First-principles data

Calculations on 1T-HfS2 (P-3m1) with LDA yield a volume of 20.4 Å³ per atom.

With PET-MAD-S 1.6 (machine-learned potential), we obtain for rhombohedral InGaO3 (R3c) (+1.6% biaxial strain in the (0001) plane) a volume of 11.2 Å³ per atom. Measurements on unstrained InGaO3 (P63/mmc) find a volume of 11.42 Å³/atom (diffraction).